First-principles data

vdW-DF predicts that Mo$_{3}$PtTe$_{8}$ in Pmm2, orthorhombic (remark: doubtful: it includes the strain energy of another functional's geometry) has a ΔE$_{f}$ of -0.05 eV atom⁻¹.

PET-OMat-S (machine-learned potential) predicts that PdNiCo$_{6}$Si$_{8}$ in R3, rhombohedral has an atomic volume of 11.3 Å³ per atom.

MS2 gives B on the C site (B$_\text{C}$) (site 3 of 4) in ordered Ge$_{0.5}$Si$_{2}$Sn$_{0.5}$C$_{2}$ in R3m, rhombohedral (dopant: B, 25%) a DOS within ~0.4 eV of E$_{F}$ of 0.118 states/eV per atom.

GGA-PBE predicts that TiRbPBr$_{2}$ in P-6m2, hexagonal has a DOS within ~0.4 eV of E$_{F}$ of 0.298 states/eV per atom.

GGA-PBEsol predicts that the (11-20) surface of InBPAs in P3m1 (3.7 Å film) has a computed smallest direct gap of 1.063 eV.

SevenNet-0 (machine-learned potential) gives Ni$_{3}$CoSi$_{8}$ in Pmmm, orthorhombic a ΔE$_{f}$ of -0.41 eV atom⁻¹.

HSE06+D3(BJ) predicts that ordered In$_{0.5}$Al$_{0.5}$S$_{0.5}$Se$_{0.5}$ in Pm, monoclinic has a computed VBM–CBM gap of 1.86 eV.

GGA-PBEsol gives a neutral vacancy on the In sublattice (V$_\text{In}$) in InSc$_{2}$N$_{3}$ in I4/mmm, tetragonal (30-atom supercell) (remark: doubtful) a total magnetic moment per cell of 0.445 μ_B and a maximum local spin moment of 0.041 μ_B.

PET-OMAD-S (machine-learned potential) predicts that the (100) surface of W2Mo3 in C2/m (6.5 Å film) has a surface energy σ of 3.30 J/m².

WC predicts that Pt on the Ag site (Pt$_\text{Ag}$) in Ag$_{2}$O in P4$_{2}$/nnm, tetragonal (1-in-16 doping, with -0.8% equibiaxial strain parallel to (001)) (remark: doubtful: it includes the strain energy of another functional's geometry) has a substitution energy of 0.66 eV.

RPBE predicts that a two-dimensional crystal of BiY$_{3}$O$_{4}$Cl$_{4}$ (remark: doubtful: it includes the strain energy of another functional's geometry) has a mixing energy relative to isostructural BiOCl and YOCl sheets of 6.927 meV/atom.

r²SCAN gives a neutral vacancy on the Mg sublattice (V$_\text{Mg}$) (site 2 of 2) in ordered Mg$_{0.5}$Cd$_{0.25}$Hg$_{0.25}$Te in Pm, monoclinic (32-atom supercell) (remark: doubtful: the moment doesn't fit the electron count, so bands are partly filled on this k-mesh) a total magnetic moment per cell of 1.245 μ_B and a maximum local spin moment of 0.120 μ_B.

GGA-PBEsol predicts that Ni$_{2}$Mn$_{2}$Co$_{2}$CuFe in P4mm, tetragonal has a net spin moment of 1.64 μ_B/atom.

GGA-PBEsol gives a (11-20)-oriented ordered Mg$_{0.25}$Cd$_{0.5}$Zn$_{0.25}$O surface in P3m1, trigonal (d$_{slab}$ = 5.1 Å) an ionization potential of 5.63 eV.

GGA-PBE predicts that Sb substituting for S in a sheet of HfS2 (12.5% Sb) has a computed electronic gap between occupied and empty levels of 0.000 eV.

GGA-PBE predicts that a (010)-oriented Pb$_{2}$O$_{3}$ surface in P2$_{1}$/c, monoclinic (d$_{slab}$ = 8.6 Å) has a conduction band minimum below the vacuum level of 4.31 eV.

GGA-PBEsol gives N on the C site (N$_\text{C}$) in 3C-SiC in F-43m, cubic (on 1 of 16 sublattice sites) a unit-cell edge length a of 4.344 Å, a mean distance between the dopant and its 4 nearest neighbours of 1.905 Å and an atomic volume change ΔΩ/Ω$_{0}$ of -0.845 %.

GGA-PBEsol predicts that a neutral O interstitial in HfN in I4/mmm (under +0.75% of biaxial strain in the (001) plane, 32-atom cell, N-rich) (remark: doubtful: it includes the strain energy of another functional's geometry) has a defect formation energy of -1.23 eV.

HSE06@PBE gives a two-dimensional crystal of TeSeO$_{6}$ in C2, monoclinic (2L) an ionization potential of 10.46 eV.

GGA-PBEsol predicts that a (0001)-oriented hcp Cu surface in P6$_{3}$/mmc, hexagonal (d$_{slab}$ = 4.1 Å) (remark: doubtful) has a workfunction of 4.94 eV. Measurements on Cu (fcc, Fm-3m) find a work function of 4.6 eV.

r²SCAN gives a (110)-oriented double perovskite NbYBa$_{2}$O$_{6}$ surface (d$_{slab}$ = 5.9 Å) an ionization potential of 5.20 eV.

PBE+D3(BJ) predicts that Ge on the Ga site (Ge$_\text{Ga}$) in AlGaO$_{3}$ in R32, rhombohedral (dopant: Ge, 12.5%) has a computed largest spacing between adjacent energy levels near the Fermi level of 3.104 eV and a computed electronic gap between occupied and empty levels of 0.000 eV. Measurements on AlGaO3 (alloy, R-3c) find a band gap of 6.45 eV (film, XPS energy-loss onset).

LDA gives Si on the Sb site (Si$_\text{Sb}$) in SrLiSb in Pnma, orthorhombic (on 1 of 8 sublattice sites) a substitution energy of 2.28 eV.

PBE0@PBE predicts that the neutral Cl self-interstitial (Cl$_\text{i}$) in ZnLi$_{6}$Cl$_{8}$ in Fm-3m, cubic (30-atom supercell) (remark: doubtful) has a computed largest spacing between adjacent energy levels near the Fermi level of 2.908 eV.

LDA predicts that K$_{3}$S$_{2}$O in P3, trigonal (remark: doubtful: the cell and its end members may not have kept one structure) has a ΔH$_{mix}$ relative to KS (P-62m) and KO (P-62m) of -26.54 meV/atom.

GGA-PBE gives a (010)-oriented MnP-type NiGe surface (d$_{slab}$ = 7.0 Å) a surface energy σ of 1.42 J/m².

LDA predicts that the (11-20) surface of In2GaSbAs2 in P3m1 (8.8 Å film) (remark: doubtful: it includes the strain energy of another functional's geometry) has a surface energy σ of 0.61 J/m².

GGA-PBE predicts that a (100)-oriented beta-NaFeO2-type ZnGeN$_{2}$ surface (d$_{slab}$ = 13.8 Å) has a computed VBM–CBM gap of 0.99 eV. Measurements on bulk ZnGeN2 (Pna21) find a band gap of 3.3 eV (approximate value).

PET-OMat-S (machine-learned potential) predicts that a (111)-oriented SnNb$_{3}$ surface in Pm-3m, cubic (d$_{slab}$ = 9.6 Å) has a surface energy σ of 1.56 J/m².

GGA-PBEsol gives Co2NiCu in C2/m a mean bond length at the Co site for 12-fold coordination of 2.467 Å.

WC gives a (10-10)-oriented Mo$_{2}$Nb surface in P-3m1, trigonal (d$_{slab}$ = 15.5 Å) a DOS within ~0.2 eV of E$_{F}$ of 0.726 states/eV per atom.

r²SCAN+rVV10 predicts that PtSn$_{2}$S$_{3}$Se$_{3}$ in Cm, monoclinic has an atomic volume of 23.2 Å³ per atom.